At the rMS-RPBEl level, yttrium zirconium phosphide (YZrP2) (R-3m, #166) shows a calculated band gap of 0.00 eV. At the LC-ωPBE+SOC level, RbMg4Sb3 (P4/mmm) (at 2 GPa) shows a calculated band gap of 4.83 eV. According to SevenNet-0 (machine-learned potential), ordered Cd0.25Zn0.75Te (P-4m2, #115) (under biaxial strain of -1.6% in the (001) plane) has a volume of 30.8 Å³ per atom. At the vdW-DF2 level, Sr2IrRhIn4 intermetallic (Amm2, #38) (remark: doubtful: it relaxed to a cell whose proportions differ from the given one's by over 8%) shows a density of states within about 0.2 eV of the Fermi level of 0.513 states/eV per atom. At the mBEEF level, FeCoNi intermetallic (I4mm, #107) shows a net moment of 1.75 μB per atom. In experiments on Fe0.3333Co0.3333Ni0.3333 (alloy, Fm-3m), the saturation moment per atom is 1.7 μB (5 K, SQUID magnetometry). According to r2SCAN meta-GGA, rhodium niobium oxide (RhNbO4) (I41md, #109) (remark: without LO-TO splitting) has a top optical phonon of 812 cm⁻¹. At the r2SCAN meta-GGA level, Ti3Au2NiGaAl2 (Amm2, #38) (using the Ti3Rh2NiGaAl2 cell parameters) shows a density of states within about 0.2 eV of the Fermi level of 0.651 states/eV per atom. According to r2SCAN meta-GGA, CrRh3 intermetallic (Pm-3m, #221) (remark: without LO-TO splitting) has a top optical phonon of 228 cm⁻¹.